{"compound": "vanadium chromium selenide VCrSe2", "space_group": "#12", "method": "SCAN", "net moment [μB per atom]": 0.00}
{"compound": "InAlO3", "space_group": "P63/mmc", "system": "+1.5% biaxial strain in the (0001) plane, other dimensions held", "method": "r²SCAN", "calculated smallest direct gap [eV]": 3.093}
{"compound": "α-MnS", "space_group": "Fm-3m", "method": "revPBE", "remark": "not the ground state", "net moment [μB per atom]": 2.38}
{"compound": "Ru-Co-Cu compound RuCo2Cu", "space_group": "#44", "system": "-1.5% uniaxial deformation along [010]", "method": "GGA-PBEsol", "lattice constant a [Å]": 2.556, "lattice constant b [Å]": 8.018, "lattice constant c [Å]": 4.426, "density [g/cm³]": 10.34, "mean distance to the nearest neighbour [Å]": 2.484, "shortest distance from Co to its first shell of neighbours [Å]": 2.483}
{"compound": "Co-Ir compound Co6Ir", "space_group": "#164", "method": "PET-OMat-S (machine-learned potential)", "elastic constant C44 [GPa]": 84.91, "Poisson's ratio (Hill average)": 0.263, "longitudinal speed of sound in a polycrystal [km/s]": 5.340, "transverse speed of sound in a polycrystal [km/s]": 3.027, "elastic Debye temperature [K]": 442.8}
{"compound": "In3TeSeS", "system": "sheet", "method": "HSE06@PBE", "electron affinity [eV]": 4.07}
{"compound": "Y-Hf-Fe compound YHfFe4", "space_group": "#216", "system": "ferromagnetic", "method": "DFT-LDA", "density of states within about 0.2 eV of the Fermi level [states/eV per atom]": 0.989, "spin polarisation near the Fermi level [%]": 9.69, "largest spin moment on one atom [μB]": 1.534}
{"compound": "Al3Ga2P4As", "space_group": "#160", "method": "GGA-PBEsol", "transverse speed of sound in a polycrystal [km/s]": 3.736, "elastic Debye temperature [K]": 449.7}
{"compound": "Ge3Si3N8", "space_group": "Cc", "method": "r²SCAN", "lattice constant a [Å]": 7.988, "lattice constant b [Å]": 13.81, "lattice constant c [Å]": 5.776, "density [g/cm³]": 4.318, "mean distance to the nearest neighbour [Å]": 1.750, "β of the conventional cell [°]": 90.10}
{"compound": "indium gallium oxide InGaO3", "space_group": "#221", "method": "GGA-PBEsol", "volume [Å³ per atom]": 11.3, "lab value": "InGaO3 (P63/mmc): volume 11.42 Å³/atom (diffraction)"}
{"compound": "NaCrSe2", "space_group": "C2/m", "system": "at 1 GPa", "method": "GGA-PBE", "remark": "not the ground state", "net moment [μB per atom]": 0.00, "lab value": "NaCrSe2 (R-3m) at ambient pressure: saturation moment per atom 0.75 μB (single crystal, in a saturating field, 2 K, SQUID magnetometry)"}
{"compound": "HfVCN", "space_group": "#123", "method": "GGA-PBEsol", "remark": "doubtful", "net moment [μB per atom]": 0.04}
{"compound": "magnesium cadmium zinc telluride MgCdZn2Te4", "space_group": "#6", "system": "biaxially strained by -2.25% in the (001) plane", "method": "GGA-PBE", "longest distance from Zn to its first shell of neighbours [Å]": 2.671, "strain normal to the (001) plane [%]": 1.897}
{"compound": "cobalt nickel silicide Co3NiSi4", "space_group": "#146", "system": "external pressure of 3 GPa", "method": "r²SCAN", "volume [Å³ per atom]": 10.5}
{"compound": "hafnium tungsten titanium oxide Hf2WTiO8", "space_group": "#35", "system": "-3.6% uniaxial deformation along [001], cell otherwise fixed", "method": "GGA-PBEsol", "density of states within about 0.4 eV of the Fermi level [states/eV per atom]": 0.372, "spin polarisation near the Fermi level [%]": 38.69, "largest spin moment on one atom [μB]": 0.879, "energy relative to the unstrained cell [meV/atom]": 21.67, "uniaxial stress, positive in tension [GPa]": -15.92}
{"compound": "calcite-type GaBO3", "space_group": "#167", "system": "biaxially strained by +1.2% in the (0001) plane", "method": "GGA-PBEsol", "mean electron mass [electron masses]": 0.55}